crystal, symmetry, system, method, result, expt.
SbGaO₂S, P4mm, -, vdW-DF2, V/N 17.3 Å^3/atom, -
W₃Se₂Te₄, P-6m2, "-2.4% strain along the [0001] axis, no transverse cell relaxation", HISS, computed minimum direct band gap 0.566 eV, -
Sr₂AuP, R3m, -, GGA-PBEsol, computed bandgap energy 0.34 eV, -
ZnP2, Pna21, on the lattice of HgP2, MS-PBEl, computed minimum direct band gap 2.088 eV, unstrained ZnP2 (P43212): smallest direct gap 2.46 eV (at an unstated temperature)